Simulation summary

- B₄TaZr (P6/mmm), 2 + 2 superlattice: r²SCAN+rVV10 average volume per atom 9.7 Å^3/atom
- O₃Sr₄ (P-43m): LDA average volume per atom 24.7 Å^3/atom
- Mo₄NbPt₂Ru (P-4m2): PBEsol average volume per atom 15.3 Å^3/atom
- CaLiP (P6₃/mmc): LDA average volume per atom 18.1 Å^3/atom
- Al₃As₈Ga₅ (R3m): PET-OMAD-S (machine-learned potential) average volume per atom 22.8 Å^3/atom
- NbS₂Se₂Ta (P3m1): r²SCAN+D3(BJ) average volume per atom 20.9 Å^3/atom
- AlAs₂Ga₂InSb₂ (Amm2): PET-MAD-S 1.6 (machine-learned potential) average volume per atom 27.3 Å^3/atom
- Cu₃S₃SeV (R3m): vdW-DF3-opt1 average volume per atom 19.2 Å^3/atom
- Y2BiSbO8 (Cmmm): r2SCAN average volume per atom 13.9 Å^3/atom
- TiO3 (Cmcm): r²SCAN+D3(BJ) average volume per atom 10.2 Å^3/atom
- Ru₂YZn₃ (Cmmm): r2SCAN average volume per atom 16.4 Å^3/atom
- I₆SnSr₂ (C2/m), +1.5% biaxial strain in the (001) plane: LDA average volume per atom 41.0 Å^3/atom
- O₄Y₂Zn (Cmcm): vdW-DF-cx average volume per atom 13.1 Å^3/atom
- Cs₅CuO₂Te (P4/mmm), at 1.5 GPa: MACE-MPA-0 (machine-learned potential) average volume per atom 36.4 Å^3/atom
- wurtzite CdO (P63mc): vdW-DF3-opt2 average volume per atom 16.6 Å^3/atom [lab value: CdO (Fm-3m): volume = 12.95 Å³/atom (diffraction)]
- CoGe₄Pd (R-3m), -1% biaxial strain in the (0001) plane: r²SCAN+rVV10 average volume per atom 16.1 Å^3/atom